Calculated properties

r²SCAN predicts that Zr2RuAl3 (P63/mmc) has a cell volume per atom of 17.1 Å³/atom.

r²SCAN gives pyroxene-type BiGaO₃ a cell volume per atom of 14.0 Å³/atom.

r²SCAN+U gives Mg₃₀CoVO₃₂ (P4/mmm) a cell volume per atom of 9.3 Å³/atom.

HSE gives LaYO₂(O₂) (Cm) a cell volume per atom of 14.1 Å³/atom.

r²SCAN predicts that Hf3CuGa3 (Cmcm) has a cell volume per atom of 17.4 Å³/atom.

HSE predicts that SrZn₂P₂ (P3̄m1) has a cell volume per atom of 20.7 Å³/atom.

r²SCAN predicts that Sm₈RhPd₇Sb₁₆ (I4̄m2) has a cell volume per atom of 24.2 Å³/atom.

r²SCAN predicts that Nd₂PdO₄ (Cmce) has a cell volume per atom of 14.5 Å³/atom.

r²SCAN predicts that Pa₁₅MoN₁₆ (Im3̄m) has a cell volume per atom of 14.8 Å³/atom.

r²SCAN+U gives La₈Cu₇CoO₂₄ (Pm3̄m) a cell volume per atom of 11.4 Å³/atom.

Experimentally, KNbO3 (Amm2) has a volume of 12.94 Å³/atom (diffraction). r²SCAN+rVV10 predicts that orthorhombic perovskite potassium niobium oxide has a cell volume per atom of 12.9 Å³/atom.

Experimentally, CuCoO2 (R-3m) has a volume of 10.05 Å³/atom (diffraction). r²SCAN+U+rVV10 predicts that 2H delafossite CuCoO₂ has a cell volume per atom of 9.7 Å³/atom.